Calculations on cubic CsRbPdI6 (F-43m, No. 216) with HSEsol yield a calculated band gap of 0.58 eV.

Calculations on orthorhombic CrThS3 (Pnma, No. 62) with r²SCAN+rVV10 yield a calculated band gap of 0.58 eV.

With r²SCAN+D4, harmonic, we obtain for Cd(OH)2 (Pmn21) a r2SCAN wavenumber of the lowest Γ-point optical phonon (negative when imaginary) of 48 1/cm, a highest q = 0 phonon frequency from the analytic part of the r2SCAN dynamical matrix of 3709 1/cm, a lowest r2SCAN vibrational frequency among modes that double the unit cell (negative for an imaginary mode) of 31 1/cm, a r2SCAN imaginary soft-mode frequency (most negative value, 0 if none) of 0 1/cm, a highest frequency in the r²SCAN phonon dispersion of 3709 1/cm and a centre of gravity of the r²SCAN vibrational density of states of 834 1/cm. In experiments on Cd(OH)2 (P-3m1), the highest zone-centre phonon is 3607 cm⁻¹ (powder, infrared absorption).

With r²SCAN, we obtain for NaAgI2 (P4/nmm) a ΔEf of -0.86 eV per atom.

Calculations on triclinic AgCoF6 (P-1, No. 2) with r²SCAN+U yield a largest local moment of 3.03 μ_B, a net magnetization of 0.23 T and a ferromagnetic stabilization energy relative to the lowest competing magnetic order of 35 meV per magnetic atom.

With r²SCAN+rVV10, we obtain for triclinic Tl3CdSbO5 (P-1, No. 2) a volume of 17.8 Å³ per atom.

Calculations on tetragonal Ti4MoAl5 (P4/mmm, No. 123) with r²SCAN yield a volume of 15.8 Å³ per atom.

With r²SCAN+rVV10, we obtain for monoclinic LaScOSe2 (P21/m, No. 11) a density of 5.28 g/cc, an energy above the lowest-energy combination of other phases of 16 meV per atom and an atomisation energy per atom of 6.15 eV per atom.

With rev-vdW-DF2, we obtain for orthorhombic HgTaS3 (Cmcm, No. 63) a magnetic moment per atom of 0.00 μB/atom.

With r²SCAN+U, we obtain for triclinic MnHAsO3 (P-1, No. 2) a density of 3.33 g/cc and an energy above the lowest-energy combination of other phases of 74 meV per atom.

With PBE, we obtain for rhombohedral Ce5Fe2B6 (R-3m, No. 166) a density of 8.22 g/cc, an energy above the lowest-energy combination of other phases of -39 meV per atom, an atomisation energy per atom of 5.78 eV per atom and a total density of states (TDOS) at EF of 1.32 per eV per atom.

With r²SCAN, we obtain for C15 LaFe2 (Fd-3m) a ΔEf of 0.22 eV per atom.